| Formula | Space group | Case | Method | Calculated smallest direct gap [eV] | experiment |
|---|---|---|---|---|---|
| HfSi3O8 | P2 | +1.5% biaxial strain in the (001) plane, other dimensions held | HSE06@PBE | 6.348 | - |
| ordered Ga0.5Al0.5Sb | P3m1 | - | r2SCAN | 0.512 | - |
| ilmenite-type ZnSiO3 | - | +0.75% uniaxial strain along [1-100] | PBE | 3.777 | - |
| PbGeSiN4 | Pm | - | GLLB-SC | 1.455 | - |
| SnPbSeTe | R3m | - | r2SCAN | 0.481 | - |
| WMo3S5Se3 | Pm | +1% uniaxial strain along [010] | PBE+D3(BJ) | 1.283 | - |
| Sc6InN7 | Immm | -4.5% uniaxial strain along [010], other dimensions held | PBE | 0.242 | - |
| Si3GeSn2 | I-4m2 | - | vdW-DF | 0.416 | - |
| rock-salt NaI | - | - | PBEsol | 3.585 | band gap 5.9 eV (at an uncertain temperature) |
| ordered MoS1.5Se0.5 | - | ultrathin sheet, +1% biaxial strain in its plane | GFN1-xTB (tight binding) | 1.289 | - |
| YSc2Ga2N5 | Imm2 | - | r2SCAN | 1.440 | - |
| tetragonal SiS2 | - | - | PBE+D3(BJ) | 2.953 | - |